Computed values

| compound | space group | system | observed | method | computed lowest direct band-gap energy E_dir [eV] |
|---|---|---|---|---|---|
| hexagonal yttrium orthoaluminate | P6₃/mmc | - | - | GW (G0W0@PBE) | 5.748 |
| HfZrTi2O8 | Pmmm | -2% biaxial strain in the (001) plane | - | DFT (PBEsol) | 1.902 |
| ordered W₀.₅Mo₀.₅Te₂ | P6̄m2 | - | - | DFT (PBE) | 0.968 |
| CdI2-type tin diselenide | - | +4.5% shear deformation between [11̄00] and [112̄0] | unstrained SnSe2 (P-3m1): smallest direct gap 1.62 eV (optical measurement) | HSE06@PBE | 1.456 |
| ordered InSe₀.₅S₀.₅ | - | isolated sheet | - | HSE06@PBE | 2.286 |
| 8H-silicon carbide | P6₃mc | initial space group P63mc, form 1 | SiC (3C, F-43m): smallest direct gap 6.0 eV (298 K) | WC | 2.789 |
| GaBP2 | P3m1 | +1% biaxial strain in the (0001) plane | - | GW (G0W0@PBEsol) | 1.639 |
| zinc germanium nitride | P3m1 | with the lattice vectors of ZnSiN₂ | unstrained ZnGeN2 (Pna21): band gap 3.2 eV | HSE06 hybrid DFT | 1.014 |
| Al₄GaYN₆ | Cm | - | - | revPBE | 3.041 |
| InCuC₂O₆ | R3̄ | - | - | r²SCAN+rVV10 | 0.450 |
| Mo4SSeTe6 | Pm | +1.5% uniaxial strain along [010] | - | HSE06@PBE | 1.293 |
| GeSi4C5 | Cm | -1.5% uniaxial strain along [010] | - | HSE06@PBE | 2.849 |
| Cu₃AuOS | R3m | - | - | GW (G0W0@PBE) | 1.763 |
| ordered GaP₀.₂As₀.₈ | I4̄ | - | GaP0.2As0.8 (alloy, F-43m): band gap 1.67 eV (polycrystal, 1e+17 carriers per cm³, 300 K, direct, electroreflectance) | HSE06@PBE | 1.772 |
| Zn₃GeO₄ | R3m | +1.5% equibiaxial strain in (0001) | - | LAK | 1.236 |
| PdK₂C₂ | P3̄m1 | - | smallest direct gap 2.55 eV (powder, diffuse reflectance) | HSE06@PBE | 2.333 |
| In₂O₂ClBr | Pmm2 | - | - | PBE+D3(BJ) | 2.192 |
| Ga₂YN₃ | P3m1 | - | - | HSE06 hybrid DFT | 2.318 |
| YScAlN3 | P3m1 | - | - | HSE06 hybrid DFT | 2.531 |
| Pb2ZrHfO6 | I4mm | - | - | HSE06 hybrid DFT | 3.706 |
| magnesium orthotitanate | Fd3̄m | with the lattice vectors of Mg₂SiO₄ | - | HSE06 hybrid DFT | 6.633 |
| HfZnMgSe₄ | C2/m | - | - | DFT (PBE) | 1.118 |
| InGaAl2O6 | R3 | -2% uniaxial strain along [0001] | - | vdW-DF-cx | 3.487 |
| γ-silicon nitride | - | - | band gap 5.05 eV (γ, spinel, direct) | PBE0@PBE | 5.378 |
| ZnCd₂Br₆ | P3̄m1 | - | - | HSE06@PBE | 3.873 |
| WMoO6 | P4cc | -1.5% biaxial strain in the (100) plane | - | r2SCAN meta-GGA | 1.208 |
| Sc₂Zn₂CdO₆ | R3m | - | - | HSE06 hybrid DFT | 2.694 |
| WZ indium phosphide | - | - | InP (P63mc): band gap 1.42 eV (nanostructure, 300 K, photoluminescence) | vdW-DF-cx | 0.528 |
| Sc5AlN6 | C2/m | +1% uniaxial strain along [100] | - | r2SCAN meta-GGA | 1.061 |
| HgNa₄As₂ | R3̄m | with the lattice vectors of Na₄HgP₂ | - | PBE0 | 2.269 |
| TiZrHf₂O₈ | R3m | - | - | DFT (PBE) | 2.089 |
| Al₃GaZn₂O₈ | Cm | - | - | DFT (PBE) | 2.230 |